Calculated properties

PBEsol run on Ge7Si9 (Pm, monoclinic), +1.2% (010) biaxial strain finished: unit-cell parameter a = 7.931 Å, unit cell dimension b = 3.901 Å, unit-cell edge length c = 11.89 Å, ρ_calc = 3.645 g/cc, mean NN distance = 2.394 Å, shortest Ge–neighbor distance in the first coordination shell = 2.409 Å
PBEsol run on ZrSe2, nanosheet, uniaxial ΔL/L0 = +3% along the in-plane direction orthogonal to a shortest lattice vector finished: frequency of the lowest Γ-point optical mode (negative values denote imaginary frequencies) = 100.4 cm^-1
rSCAN run on LiBiO3 (R-3c, rhombohedral) finished: computed VBM–CBM gap = 0.93 eV; vs measured: LiBiO3 (Pccn): band gap 1.63 eV
PBEsol run on Li2PtPdZn4 (R-3m, rhombohedral) (remark: without LO-TO splitting) finished: ω_max(Γ) = 417 cm^-1
Tersoff (force field) run on Ge5Si3 (R3m), -1.5% biaxial strain in the (0001) plane finished: strain energy per atom = 6.114 meV atom⁻¹, average in-plane stress (tensile positive) = -3.084 GPa
PBE run on Ti2TaCo3Ge3 (Amm2, orthorhombic) finished: average volume per atom = 13.9 A^3/atom
r²SCAN run on ScAl3O6 (Cm), +3.6% biaxial strain in the (100) plane (remark: doubtful) finished: CBM effective mass = 1.41 m_0
rVV10 run on r-BN finished: G_Hill = 93.47 GPa, VRH-averaged elastic modulus E = 228.2 GPa, C11 = 867.2 GPa, C12 = 188.6 GPa, C13 = -0.93 GPa; vs measured: BN (cubic (c-BN), F-43m): shear modulus 405 GPa; BN (hexagonal, P63/mmc): Young's modulus 85.495 GPa (ceramic, 298 K, hot-pressed, parallel to pressing)
HSE06@PBE run on InGa5P6 (R3, rhombohedral) finished: computed Eg (direct) = 2.020 eV
SevenNet-0 (machine-learned potential) run on SnSiO4 (Cmmm), -1% biaxial strain in the (001) plane finished: average volume per atom = 10.1 A^3/atom
MACE-MPA-0 (machine-learned potential) run on LaScO3 (P3m1, trigonal) finished: average volume per atom = 14.3 A^3/atom; vs measured: LaScO3 (Pnma): volume 13.31 Å³/atom (diffraction)
PBEsol run on Zn2InAl3O8 (R-3m, rhombohedral), +2.4% shear, axes [1-100] and [0001] (remark: doubtful) finished: direction-averaged hole mass mh (harmonic mean) = 1.732 m_0
PBEsol run on PbTi2HfO6 (P4/mmm, tetragonal) finished: average volume per atom = 11.4 A^3/atom
PBE run on CoNi2SO6 (R3, rhombohedral) (remark: doubtful) finished: unit-cell edge length c = 13.79 Å
PBEsol run on InScN2 (P3m1, trigonal), in the InAlN2 lattice finished: static dielectric constant ε0 = 10.9
GFN1-xTB (tight binding) run on Al2PAs (R3m, rhombohedral), in the Ga2PAs lattice finished: compression modulus = 46 GPa